{"formula": "AlCu", "sg": "No. 194", "xc": "r²SCAN", "average volume per atom [Å3/atom]": 15.0, "measured": "AlCu (C2/m): volume 14.03 Å³/atom (diffraction)"}
{"formula": "Sc2CuAu", "sg": "No. 123", "xc": "AM05", "calculated band-gap energy [eV]": 0.00}
{"formula": "Ti2CGe MAX phase", "sg": "No. 194", "case": "ε_[0001] = +1.5%, uniaxial", "xc": "PBEsol", "remark": "doubtful", "density of states within about 0.2 eV of the Fermi energy [states/eV per atom]": 0.391}
{"formula": "B2 YRh", "sg": "Pm-3m", "xc": "PBEsol", "remark": "doubtful", "bulk resistivity at room temperature [μΩ cm]": 7.3}
{"formula": "C", "sg": "Fd-3m", "case": "at 6 GPa", "xc": "SCC-DFTB (tight binding)", "average volume per atom [Å3/atom]": 5.6, "measured": "C (Fd-3m) at ambient pressure: volume 5.67 Å³/atom (313 K, diffraction)"}
{"formula": "MgO", "sg": "Fm-3m", "xc": "PBEsol", "conduction-band effective mass [m_e]": 0.34}
{"formula": "L12 Ni3Ge", "sg": "No. 221", "case": "in the Ni3Si lattice", "xc": "PBEsol", "remark": "doubtful: the average over energy may be far from the value at the Fermi level itself, and can even change the other way", "density of states within about 0.2 eV of the Fermi energy [states/eV per atom]": 0.545, "average Fermi velocity [10⁵ m/s]": 1.519}
{"formula": "antifluorite sodium selenide", "sg": "No. 225", "case": "(111) plane strained biaxially by +1%", "xc": "PBEsol", "strain energy per atom [meV atom⁻¹]": 0.699, "mean biaxial stress (tension positive) [GPa]": 0.491}
{"formula": "TiNbSi", "sg": "No. 156", "xc": "PBEsol", "frequency of the lowest Γ-point optical mode (negative values denote imaginary frequencies) [cm^-1]": 190.3}
{"formula": "ordered Al0.25Ga0.75P", "sg": "No. 215", "xc": "r²SCAN", "remark": "doubtful: it includes the strain energy of another functional's geometry", "enthalpy of formation [eV/atom]": -0.57}
{"formula": "TiCuCoAl", "sg": "No. 99", "xc": "PBEsol", "frequency of the lowest Γ-point optical mode (negative values denote imaginary frequencies) [cm^-1]": 149.3}
{"formula": "cubic boron arsenide", "case": "(111) plane strained biaxially by -2.4%", "xc": "PBE", "hole effective mass (harmonic mean over directions) [m_e]": 0.244, "strain energy per atom [meV atom⁻¹]": 18.44, "mean biaxial stress (tension positive) [GPa]": -9.217}